Computed values

PET-OMAD-S (machine-learned potential) gives Sn5STe4 (I4/mmm, #139) (+0.75% strain applied along the [001] axis) an elastic strain energy of 0.608 meV/atom and an applied uniaxial stress (σ > 0 for tension) of 0.871 GPa.

When unstrained CaTiO3 (Pnma) is measured, the electronic permittivity is 6 (square of refractive index). When unstrained CaTiO3 (perovskite, Pnma) is measured, the refractive index is 2.34 (mean index). When unstrained CaTiO3 (perovskite, orthorhombic, Pnma) is measured, the size of the birefringence is 0.002 (single crystal, at 589 nm). GGA-PBE predicts that CaTiO3 (I4/mcm, #140) (using the SrTiO3 cell parameters) has an average high-frequency dielectric constant of 6.461, an isotropically averaged refractive index n(λ → ∞) of 2.542 and a birefringence (n_e − n_o) of 0.031.

Experimentally, ZnS (ZnS type) has a static permittivity of 8.3. GGA-PBE gives hexagonal ZnS a static dielectric constant ε_0 of 9.2.

As measured, YNiSb (F-43m) has a volume of 20.96 Å³/atom (diffraction). revTPSS predicts that YNiSb (F-43m, #216) has a V/N of 20.7 Å^3/atom.

PET-OMat-S (machine-learned potential) predicts that MoRu2Al (Fm-3m, #225) (P = 6 GPa) has a V/N of 13.9 Å^3/atom.

LDA gives CuBaH3 (Pm-3m, #221) a V/N of 11.1 Å^3/atom.

optB88-vdW predicts that ScAlGa2N4 (R3m, #160) (remark: doubtful: it includes the strain energy of another functional's geometry) has a heat of formation of -1.10 eV per atom.

LDA predicts that SnSi3 (R3m, #160) ((0001) in-plane biaxial strain of +1.5%) has an elastic strain energy of 5.280 meV/atom and an avg. in-plane stress (+ = tension) of 2.417 GPa.

GGA-PBE predicts that Zn4S3O (P-43m) has a lattice parameter along the a axis of 5.241 Å, a crystal density of 4.310 g/cm3 and an average nearest-neighbour interatomic distance of 2.176 Å.

r²SCAN gives Zn2Ge2AsP3 (C2) (at 1.5 GPa) a maximum first-shell As–neighbour separation r_max of 2.428 Å and a volume change of -1.766 %.

rVV10 predicts that NbSi3C2Ge2 (P3m1, #156) has a heat of formation of 0.21 eV per atom.

GGA-PBE predicts that Zr2Ti3N5 (R-3m, #166) ((0001) in-plane biaxial strain of -0.5%) has a near-Fermi-level density of states (DOS, window half-width ≈ 0.2 eV) of 0.409 states/eV per atom, an elastic strain energy of 0.814 meV/atom and an avg. in-plane stress (+ = tension) of -2.248 GPa.